DFT results

| Compound | Symmetry | Case | Method | Remark | Result | expt. |
|---|---|---|---|---|---|---|
| CHf3N5W3 | #156 | - | PBEsol | doubtful: it includes the strain energy of another functional's geometry | formation energy from the elements -0.90 eV atom⁻¹ | - |
| TiSi3O8 | P3m1 | +2.4% uniaxial strain along [1-100] | PBEsol | - | E_strained − E_unstrained 3.499 meV/atom; σ (uniaxial, tension positive) 2.630 GPa | - |
| Pb2ZrTiO6 | Pmm2 | - | PBEsol | doubtful | electron effective mass 0.85 mₑ | - |
| LiO2Sb | #99 | -0.8% uniaxial strain along [110] | rev-vdW-DF2 | - | E_strained − E_unstrained 0.497 meV/atom; σ (uniaxial, tension positive) -1.465 GPa | - |
| Ba2TiSnO6 (barium titanium tin oxide) | #25 | - | PBE | - | V/N 14.0 A^3/atom | - |
| PbCdSSe | R3m | - | PBE | doubtful: it includes the strain energy of another functional's geometry | formation energy from the elements -0.46 eV atom⁻¹ | - |
| InGaO3 | P63/mmc | +1.6% biaxial strain in the (0001) plane, other dimensions held | r²SCAN | - | m_h* (harmonic average over directions) 1.575 mₑ; E_strained − E_unstrained 8.074 meV/atom; average in-plane normal stress (+ tensile, − compressive) 6.748 GPa | - |
| Cu2O4SiZn | #164 | - | PBEsol | - | V/N 10.6 A^3/atom | - |
| C5Pb2Si3 | #156 | - | PBE | - | formation energy from the elements 0.68 eV atom⁻¹ | - |
| Co3Pd | R-3m | -3% biaxial strain in the (0001) plane | PET-OMat-S (machine-learned potential) | - | E_strained − E_unstrained 31.04 meV/atom; average in-plane normal stress (+ tensile, − compressive) -14.16 GPa | - |
| K3Na3Cu6As4 (potassium sodium copper arsenide) | #8 | - | PET-OMat-S (machine-learned potential) | - | bulk modulus 24 GPa | - |
| KNiAlF6 (potassium nickel aluminum fluoride) | #74 | - | PBE+U | - | formation energy from the elements -3.23 eV atom⁻¹ | - |
| ZnTiO3 (zinc titanium oxide) | #33 | - | rigid-ion Morse (force field) | doubtful | lowest q = 0 optical phonon frequency ν_opt (minus sign if imaginary) 58.85 1/cm | - |
| L12 Fe3Ga | #221 | spins ferromagnetic | PW91 | - | electronic density of states near the Fermi level (within about 0.4 eV) 0.687 states/eV per atom; spin polarization P close to the Fermi level -23.34 %; largest single-site spin moment (m_max) 2.302 μB | Fe3Ga (Fm-3m): ordered moment 1.7 μB (for Fe) |
| InAlSb2 (indium aluminum antimonide) | #156 | -0.5% biaxial strain in the (0001) plane | PBEsol | - | lattice constant a 4.447 Å; c 7.382 Å; D_calc 5.060 g cm⁻³; nearest-neighbor distance averaged over all atoms 2.706 Å; minimum first-shell distance around Sb 2.673 Å; d_max from Sb to its first coordination shell 2.820 Å | - |
| In4AlP5 (indium aluminum phosphide) | #44 | - | SCAN | doubtful: it includes the strain energy of another functional's geometry | formation energy from the elements -0.42 eV atom⁻¹ | - |